DFT results

Ca2PdPtH8 (space group C2/m) | r2SCAN | low-frequency dielectric constant: 15.0
monoclinic SnZrSi2O7 (space group C2, no. 5) | MACE-MPA-0 (machine-learned potential) | average volume per atom: 13.3 Å³/atom
rhombohedral zinc aluminum tin oxide ZnAl2SnO6 (space group R3, no. 146) | PBEsol | θ_D from elastic constants: 655.9 K
tetragonal beryllium zinc selenide BeZnSe2 (space group P-4m2, no. 115) | r2SCAN | low-frequency dielectric constant: 8.6
tetragonal CaMg2Pt3 intermetallic (space group P4/mmm, no. 123) | rMS-RPBEl | average volume per atom: 17.2 Å³/atom
hexagonal close-packed platinum | r2SCAN | density: 20.96 g/cm^3 | average distance from each atom to its closest neighbor: 2.737 Å | lattice parameter a: 2.737 Å | unit-cell parameter c: 4.766 Å | mean distance between the platinum site and the 12 closest atoms: 2.798 Å; vs measured: Pt (fcc, Fm-3m): density 21.4 g/cm³ (293 K)
rhombohedral Ca2Pd3Cu intermetallic (space group R-3m, no. 166) | PBEsol (remark: without LO-TO splitting) | top zone-centre optical mode: 252 cm^-1
cubic nickel gallium phosphide NiGaP (space group F-43m, no. 216) | PBEsol | average volume per atom: 13.8 Å³/atom
Cu2SiO3 (space group Cmc21) | LDA (remark: doubtful: it includes the strain energy of another functional's geometry) | formation energy per atom: -1.73 eV/atom
orthorhombic La2ZnCd intermetallic (space group Pmm2, no. 25), cell parameters taken from La2ZnIn | HSE06 | density of states within about 0.2 eV of the Fermi energy: 1.013 states/eV per atom | average Fermi velocity: 3.265 10⁵ m/s
orthorhombic chromium monoboride, sheared by +3.6% between the [100] and [010] axes | WC | calculated bandgap energy: 0.00 eV; vs measured: unstrained CrB (orthorhombic, Bf type, Cmcm): band gap 0 eV (metallic, no gap)
cubic MgSn3 intermetallic (space group Pm-3m, no. 221) | HSE06 | calculated bandgap energy: 0.00 eV
orthorhombic sodium thallium chloride Na2TlCl3 (space group Immm, no. 71) | r²SCAN+SOC | m_e*: 0.83 m₀
monoclinic calcium titanium fluoride CaTiF5 (space group C2/c, no. 15) | SevenNet-0+D3(BJ) (machine-learned potential) | average volume per atom: 15.1 Å³/atom; vs measured: volume 14.94 Å³/atom (293 K, diffraction)
tetragonal MnFe2Ru intermetallic (space group I4/mmm, no. 139) | r2SCAN | average volume per atom: 11.0 Å³/atom
tetragonal rubidium tetrachloropalladate (Rb2PdCl4) (space group P4/mmm, no. 123) | optB88-vdW (remark: doubtful) | harmonic mean of the directional hole effective masses: 4.814 m₀
Ba2GeO4 (space group I4/mmm), -1% uniaxial strain along [001] | HSE06 | lattice parameter a: 3.993 Å | unit-cell parameter c: 12.91 Å | density: 6.638 g/cm^3 | average distance from each atom to its closest neighbor: 2.142 Å | shortest center-to-vertex distance in the O coordination polyhedron: 1.854 Å | maximum first-shell O–neighbour separation r_max: 1.996 Å; vs measured: unstrained Ba2GeO4 (orthorhombic, Pnma): density 5.71 g/cm³
orthorhombic magnesium zinc selenide Mg3ZnSe4 (space group Cmmm, no. 65) | TPSSh | calculated lowest direct bandgap: 1.489 eV
tetragonal CoGa2 intermetallic (space group P4/mmm, no. 123), (110)-plane biaxial strain: -2% | r²SCAN+rVV10 | average volume per atom: 14.2 Å³/atom
monoclinic NaCd2AlSe3S (space group Cm, no. 8) | r²SCAN+D4 | mean high-frequency relative permittivity: 5.113 | zero-frequency electronic refractive index (directional average): 2.261
cubic BaSrAlNbO6 (space group F-43m, no. 216) | PET-OMAD-S (machine-learned potential) | B_0: 169 GPa
Rb4ClBr3 (space group Pm-3m), -2.4% uniaxial strain along [110] | PET-MAD-S 1.6+D3(BJ) (machine-learned potential) | lowest ω_opt(Γ) (< 0 if imaginary): 30.65 cm^-1
hexagonal BaCdBO3F (space group P-6, no. 174) | PBEsol (remark: without LO-TO splitting) | top zone-centre optical mode: 1226 cm^-1
tetragonal yttrium scandium indium nitride YScInN3 (space group I4mm, no. 107), (001)-plane biaxial strain: +0.8% | PET-OMat-S (machine-learned potential) | average volume per atom: 13.3 Å³/atom
tetragonal strontium rhodium aluminum silicide SrRhAl4Si2 (space group P4/mmm, no. 123) | mBEEF | calculated bandgap energy: 0.00 eV
LaAgCdSb2 (space group P3m1) | SCAN+rVV10 | calculated lowest direct bandgap: 0.601 eV
tetragonal SnGe6Si (space group I-4, no. 82), (001)-plane biaxial strain: +3% | SevenNet-0 (machine-learned potential) | lowest ω_opt(Γ) (< 0 if imaginary): 63.65 cm^-1
orthorhombic rubidium potassium aluminum fluoride RbKAlF5 (space group Pmmm, no. 47) | vdW-DF3-opt2 | average volume per atom: 16.9 Å³/atom
Ca2La4Sn2ON (space group I4/mmm) | SevenNet-l3i5 (machine-learned potential) (remark: without LO-TO splitting) | top zone-centre optical mode: 313 cm^-1
MgSnO3 (space group P21/m) | optB88-vdW | calculated lowest direct bandgap: 1.900 eV
tetragonal CaAu2In2 intermetallic (space group I4/mmm, no. 139) | PBEsol | (ρλ)_c: 11.34 10⁻¹⁶ Ω m²
rhombohedral calcium palladium silicide Ca2Pd3Si (space group R-3m, no. 166) | MACE-MPA-0 (machine-learned potential) | average volume per atom: 18.4 Å³/atom